Calculated properties

* VSnSe₄ (space group P2/m), +1.2% strain applied along the [001] axis: PBE+D3(BJ) lattice parameter a 5.661 Å, b-axis length 3.545 Å, cell parameter along the c axis 6.726 Å, density 5.978 g/cm^3, average nearest-neighbor distance 2.541 Å, distance from vanadium to the closest atom in its first coordination shell 2.488 Å
* Ca2N (space group R-3m), at 3 GPa: DFT-PBE lattice parameter a 3.542 Å, cell parameter along the c axis 18.47 Å, density 2.337 g/cm^3, average nearest-neighbor distance 2.398 Å, distance from calcium to the closest atom in its first coordination shell 2.398 Å, longest Ca–X distance (X = first-shell neighbor) 2.398 Å [measured: Ca2N (R-3m) at ambient pressure: a = 3.627, c = 18.972 Å (298 K, diffraction)]